When NiAs-type molybdenum mononitride (#194) (+1.5% uniaxial strain along [1-100], other dimensions held) is calculated with DFT-r2SCAN, the density of states within about 0.2 eV of the Fermi level is 0.450 states/eV per atom and the mean Fermi velocity is 7.186 10⁵ m/s.

When Pb2SSe (#166) is calculated with DFT-HSE06, the theoretical band gap is 0.92 eV. When PbS0.5Se0.5 (alloy, Fm-3m) is measured, the band gap is 0.33 eV (300 K).

When ZrPtS2Te2 (#8) is calculated with DFT-PBE, the energy of formation is -0.81 eV per atom.

We ran DFT-PBE on Mn2CoNiSb2 (#160) (-1.6% biaxial strain in the (11-20) plane) and found that its lattice constant a is 4.100 Å, its lattice constant c is 20.03 Å, its density is 7.932 g/cm³, its mean distance to the nearest neighbour is 2.492 Å, its shortest distance from Ni to its first shell of neighbours is 2.508 Å and its longest distance from Ni to its first shell of neighbours is 2.543 Å.

When MoPtS3Se (#6) is calculated with r²SCAN+D3(BJ), the density of states within about 0.2 eV of the Fermi level is 0.494 states/eV per atom.

When cadmium sulfide (CdS) (#186) is calculated with DFT-r2SCAN, the volume is 25.4 Å³ per atom. When CdS (F-43m) is measured, the volume is 24.81 Å³/atom (diffraction).

When cubic perovskite barium titanate is calculated with DFT-PBE, the mean electron mass is 0.61 electron masses. Experimentally, BaTiO3 (phase not stated) has an electron mass of 10 m_e (smallest effective mass, slightly oxygen-deficient).

We ran DFT-PBEsol on BaSrNb2O6 (#225) and found that its Poisson's ratio (Hill average) is 0.291, its longitudinal speed of sound in a polycrystal is 7.009 km/s, its transverse speed of sound in a polycrystal is 3.807 km/s and its elastic Debye temperature is 533.9 K.

We ran DFT-r2SCAN on TaNbBi2O10 (#6) (on the lattice of TaNbV2O10) and found that its mean electron mass is 0.59 electron masses.

When a sheet of MoWTe4 is calculated with HSE06@PBE, the theoretical smallest direct gap is 1.732 eV.

We ran HSE06@PBE on WMo3S5Se3 (Cm) (+1.5% biaxial strain in the (100) plane) and found that its theoretical band gap is 1.18 eV.

We ran r²SCAN+D3(BJ) on antimonselite (antimony selenide) (-1.5% biaxial strain in the (100) plane) and found that its volume is 27.2 Å³ per atom. Experiment gives unstrained Sb2Se3 (Pnma) a volume of 27.09 Å³/atom (diffraction).

We ran PET-OMAD-S (machine-learned potential) on KLiH2S2 (#115) and found that its volume is 19.5 Å³ per atom.

We ran DFT-PBE on LuYSc2O6 (#123) (remark: doubtful) and found that its hole mass (harmonic mean over directions) is 0.949 m_e.

When a sheet of GeSe is calculated with DFT (LDA) (remark: doubtful), the electron affinity is 3.86 eV.

We ran DFT-PBE on Li2TaNbO6 (#25) and found that its elastic Debye temperature is 502.6 K.

When Mo3TaS6Se2 (#156) is calculated with PBE+D3(BJ), the volume is 18.2 Å³ per atom.

When HfSSe (P3m1) (-0.5% biaxial strain in the (0001) plane) is calculated with PET-OMAD-S+D3(BJ) (machine-learned potential), the volume is 21.2 Å³ per atom.

When Hf4ZrC4P (#160) is calculated with LAK, the density of states within about 0.2 eV of the Fermi level is 0.135 states/eV per atom.

We ran DFT-PBE on HfMoN2 (P-6m2) (-2% biaxial strain in the (0001) plane) and found that its volume is 10.6 Å³ per atom.

When delta-niobium nitride is calculated with vdW-DF-cx (remark: without LO-TO splitting), the top optical phonon is 399 cm⁻¹.

When MnNiF4 (#65) (+1% biaxial strain in the (001) plane) is calculated with PET-OMat-S (machine-learned potential), the energy relative to the unstrained cell is 1.117 meV/atom and the mean in-plane stress, positive in tension is 1.385 GPa.

When copper(II) chloride (CuCl2) (#123) is calculated with r²SCAN+D3(BJ) (remark: doubtful), the density of states within about 0.2 eV of the Fermi level is 0.475 states/eV per atom.

We ran DFT-HSE06 on a 2D sheet of hafnium trisulfide (HfS3) and found that its electron affinity is 4.53 eV.